formula, symmetry, system, theory, remark, result, measured
Li-Mg-Mn-Pd compound Li2MgMnPd4, R-3m, -1.2% biaxial strain in the (0001) plane, GGA-PBEsol, -, a-axis length 4.228 Å; unit-cell edge length c 21.18 Å; ρ 7.885 g/cm^3; average distance from each atom to its closest neighbor 2.591 Å; minimum first-shell distance around Mg 2.612 Å; largest Mg–ligand distance in the first coordination shell 2.669 Å, -
In2CO, R-3m, -, GGA-PBE, -, mean atomic volume 13.9 Å³/atom, -
ordered Mg2Ge0.5Si0.5O4, P3m1, +1.5% biaxial strain in the (0001) plane, MACE-MPA-0 (machine-learned potential), -, E(ε) − E(0) 3.073 meV per atom; average in-plane stress (tensile positive) 2.861 GPa, -
ScCrO3 (scandium chromium oxide), R3c, -, PBE+U, -, maximum local spin moment 2.979 μ_B, "ScCrO3 (Pnma): ordered moment = 2.7 μB (for Cr, 1.5 K, neutron powder diffraction)"
ordered ScIn0.5Ga0.5O3, R32, R32 order with 0% unlike pairs, optB88-vdW, doubtful: it includes the strain energy of another functional's geometry, formation energy -2.89 eV/atom, -
ordered Hf0.5Ti0.5VO4, P2, at 4.5 GPa, GGA-PBEsol, -, mean atomic volume 11.3 Å³/atom, -
ordered Cd0.5Zn0.5SiO3, R3, +4.5% biaxial strain in the (0001) plane, GLLB-SC, -, conduction-band effective mass 0.33 m_e, -
InF3, Pm-3m, -, TASK, doubtful, hole effective mass (harmonic mean over directions) 0.731 m_e, -
PdNi7, C2/m, -, PET-OMat-S (machine-learned potential), without LO-TO splitting, ω_max(Γ) 299 cm^-1, -
cubic LaAlO3, Pm-3m, -, GGA-PBEsol, -, mean atomic volume 10.8 Å³/atom, volume = 11.08 Å³/atom (diffraction)
Mo3SnS8 (molybdenum tin sulfide), P-6m2, +0.5% biaxial strain in the (0001) plane, r²SCAN+D3(BJ), -, lattice strain perpendicular to the (0001) planes -0.176 %, -
HfVCSi, R3m, -, r²SCAN+D3(BJ), doubtful: it includes the strain energy of another functional's geometry, formation energy -0.55 eV/atom, -
Pd-In compound PdIn, Pm-3m, -, MS2, -, mean atomic volume 17.1 Å³/atom, -
AlPb2TaO6, Pmm2, -, SevenNet-l3i5 (machine-learned potential), -, B0 170 GPa, -
ordered W0.5Mo0.5S2, -, "freestanding sheet, +3% uniaxial strain in its plane, at right angles to a shortest lattice vector", GGA-PBEsol, -, frequency of the lowest Γ-point optical mode (negative values denote imaginary frequencies) 137.5 cm^-1, -
InAsS2, P-6m2, -, GGA-PBE, without LO-TO splitting, ω_max(Γ) 301 cm^-1, -